Simulation summary

* CsB2F7 [C2]: DFT (PBE) volume 18 Å³/atom
* CsNaGa2H8 [No. 148]: r2SCAN meta-GGA density 2.52 g/cm³, energy above competing phases 5 meV/atom, cohesive energy 2.39 eV/atom
* Cr3SeBr7 [No. 156]: r²SCAN+rVV10 net moment 0.8 μB/atom
* W2Ru5B3 [No. 36]: r2SCAN meta-GGA energy of formation -0.2 eV/atom
* YOF [No. 29]: HSE06 hybrid DFT theoretical band gap 6.7 eV; vs observed: YOF (R-3m): band gap 7.2 eV (powder)
* AlGeSbO6 [P312]: r2SCAN meta-GGA density 5.95 g/cm³, cohesive energy 5.03 eV/atom
* LaYNiMnO6 [P21]: r2SCAN meta-GGA energy of formation -2.8 eV/atom
* LaY3S6 [P21/m]: r2SCAN meta-GGA bulk modulus 75 GPa
* AgBaPrSe3 [Cmcm]: DFT (PBE) energy of formation -1.6 eV/atom
* TlTeF5 [No. 1]: r2SCAN meta-GGA net moment 0.0 μB/atom
* LiAgHgO2 [No. 9]: r2SCAN meta-GGA volume 16 Å³/atom
* HgSe [No. 63]: optB86b-vdW energy of formation -0.1 eV/atom; vs observed: HgSe (F-43m): formation enthalpy -10.35 kcal/mol (298 K)
* BiTeF [No. 166]: r²SCAN+D4 energy of formation -1.2 eV/atom
* Sr4Fe4O11 [No. 139]: r2SCAN meta-GGA largest atomic moment 3.68 μB, magnetisation 0.00 T, lead of parallel spins over the best other order -168 meV per magnetic atom; vs observed: Sr4Fe4O11 (orthorhombic oxygen-vacancy-ordered perovskite, Cmmm): ordered moment 3.55 μB (powder, for Fe, neutron diffraction)
* LaCuMgTe3 [No. 63]: r²SCAN+rVV10 bulk modulus 54 GPa
* Ca2Al2O5 [No. 55]: r2SCAN meta-GGA volume 11 Å³/atom
* NaLuCl4 [P2/c]: r²SCAN+rVV10 strongest infrared line 268 cm⁻¹, strength of the strongest infrared line 182 km/mol per formula unit, strength per volume of all the infrared lines 5.77 km/mol per Å³, highest vibration at Γ, without the longitudinal shift 300 cm⁻¹
* BaLu2MgO5 [No. 62]: HSE06 hybrid DFT theoretical least direct gap 5.08 eV, density 8.22 g/cm³, energy above competing phases 35 meV/atom
* KAlWO5 [No. 164]: r2SCAN meta-GGA net moment 0.0 μB/atom
* Cs2AuO2I [Cmcm]: r2SCAN meta-GGA density 4.46 g/cm³, energy above competing phases 84 meV/atom, cohesive energy 3.06 eV/atom
* Cs2MoO4 [No. 70]: DFT (PBE) volume 26 Å³/atom; vs observed: Cs2MoO4 (Pnma): volume 23.15 Å³/atom (diffraction)
* WO3 [No. 159]: r²SCAN+D4 density 7.89 g/cm³, energy above competing phases 42 meV/atom; vs observed: WO3 (P21/c): density 7.16 g/cm³ (specific gravity)
* AgAsF6 [No. 225]: r2SCAN meta-GGA volume 18 Å³/atom
* MnPb8O [C2/m]: r2SCAN meta-GGA volume 28 Å³/atom
* CaTi2O4 [No. 63]: DFT (PBE) density 4.35 g/cm³, energy above competing phases 17 meV/atom, cohesive energy 6.51 eV/atom, states at Fermi level 0.41 per eV per atom
* CO [No. 198]: r²SCAN+rVV10 volume 20 Å³/atom
* Na2MnN2 [No. 72]: r²SCAN linear response magnon bandwidth by linear response 463 meV, Curie-Weiss temperature by linear response -1968 K, magnon speed by linear response 174.9 km/s
* Tl2Sn2S5 [C2/c]: DFT (PBE) volume 28 Å³/atom; vs observed: volume 25.97 Å³/atom (diffraction)
* CaNi2Ge2 [No. 139]: DFT (PBE) net moment 0.0 μB/atom
* TiRh2Be [No. 225]: the RPA on formation and cohesion (on PBEsol's orbitals) cohesive energy by the RPA 5.42 eV per atom
* SrRh2 [No. 194]: r2SCAN meta-GGA density 8.57 g/cm³, energy above competing phases 12 meV/atom, cohesive energy 4.49 eV/atom, states at Fermi level 0.72 per eV per atom; vs observed: SrRh2 (Cu2Mg type (C15), Fd-3m): density 8.605 g/cm³
* MnSe [No. 223]: r2SCAN meta-GGA density 5.06 g/cm³, energy above competing phases 286 meV/atom, cohesive energy 3.53 eV/atom; vs observed: MnSe (Fm-3m): cohesive energy 680 kJ/mol (heats of formation); MnSe (cubic, Fm-3m): density 5.59 g/cm³ (288 K)